{"compound": "CuSb2Si", "space_group": "P4/mmm, No. 123", "method": "PBEsol", "cell volume per atom [Å3/atom]": 19.5}
{"compound": "PtS8Zr3", "space_group": "R-3m, No. 166", "system": "-1% (11-20) biaxial strain", "method": "PBE", "remark": "doubtful", "CBM effective mass [m_e]": 0.45}
{"compound": "Al4GaN6Y", "space_group": "Cm, No. 8", "method": "PBE", "CBM effective mass [m_e]": 0.27}
{"compound": "BiHgSSe2", "system": "isolated sheet", "method": "PBE", "valence band maximum below the vacuum level [eV]": 5.18}
{"compound": "AlAs2In2N", "space_group": "Imm2, No. 44", "method": "PET-MAD-S 1.6 (machine-learned potential)", "cell volume per atom [Å3/atom]": 21.3}
{"compound": "GaP", "space_group": "P6_3mc, No. 186", "system": "keeping the GaAs lattice", "method": "PET-OMat-S+D3(BJ) (machine-learned potential)", "remark": "without LO-TO splitting", "highest Γ-point phonon frequency [cm-1]": 311, "measured": "unstrained GaP (F-43m): highest zone-centre phonon = 364.2 cm⁻¹ (far-infrared ellipsometry)"}
{"compound": "Pb5S4Se", "space_group": "Immm, No. 71", "method": "PBE", "formation energy [eV/atom]": -0.55}
{"compound": "Pt3ISn2N", "space_group": "R3m", "method": "LDA", "remark": "doubtful", "mean density of states in a window of roughly ±0.2 eV centred on EF [states/eV per atom]": 0.236}